Calculated properties

Tersoff (force field) run on 2H-Si0.5Ge0.5, (0001) biaxial strain, ε = -0.8% finished: mean atomic volume = 21.0 Å³ per atom
PET-OMat-S+D3(BJ) (machine-learned potential) run on LiBiTeO6 (space group Imma, no. 74), (001) biaxial strain, ε = +1.5% finished: mean atomic volume = 16.1 Å³ per atom
GGA-PBEsol run on MgIr6Ga6 (space group P6/mmm, no. 191), at 8 GPa finished: mean atomic volume = 15.1 Å³ per atom
GGA-PBEsol run on TaNb2CN2 (space group Immm) finished: mean atomic volume = 10.7 Å³ per atom
DFT-LDA run on Ba2BiTaO6 (space group P4/mmm, no. 123) finished: mean atomic volume = 15.3 Å³ per atom
GGA-PBE run on ordered Si0.25Sn0.5Ge0.25O2 (space group Cmm2, no. 35) finished: mean atomic volume = 10.7 Å³ per atom
optB88-vdW run on θ-TaN (space group P-6m2) finished: mean atomic volume = 11.0 Å³ per atom [experimental value: volume 10.78 Å³/atom (diffraction)]
DFT-LDA run on RbInS2 (space group I-42d, no. 122) finished: mean atomic volume = 28.1 Å³ per atom [experimental value: RbInS2 (C2/c): volume 29.33 Å³/atom (diffraction)]
DFT-LDA run on Fe3ZnC (space group Pm-3m), -0.8% biaxial strain in the (001) plane finished: mean atomic volume = 10.0 Å³ per atom
CHGNet 0.3.0 (machine-learned potential) run on rock salt silver chloride finished: mean atomic volume = 22.1 Å³ per atom [experimental value: volume 21.33 Å³/atom (diffraction)]
rigid-ion Morse (force field) run on SnSi2O6 (space group C2, no. 5), ε_[100] = +1.5%, uniaxial finished: mean atomic volume = 14.9 Å³ per atom
SevenNet-l3i5 (machine-learned potential) run on ZrBrCl (space group P4/nmm, no. 129) finished: mean atomic volume = 24.9 Å³ per atom
GGA-PBE run on NbMo7N8 (space group P3m1, no. 156) finished: mean atomic volume = 10.2 Å³ per atom
GGA-PBE run on In3PAsSb (space group Imm2, no. 44), (100) biaxial strain, ε = +1.5% finished: mean atomic volume = 31.3 Å³ per atom
PET-OMAD-S (machine-learned potential) run on ordered In0.75Ga0.25As (space group R3m, no. 160) finished: mean atomic volume = 26.9 Å³ per atom
r2SCAN meta-GGA run on PtNi7Ge7Si (space group Cm, no. 8), (001) biaxial strain, ε = -0.8% finished: mean atomic volume = 13.4 Å³ per atom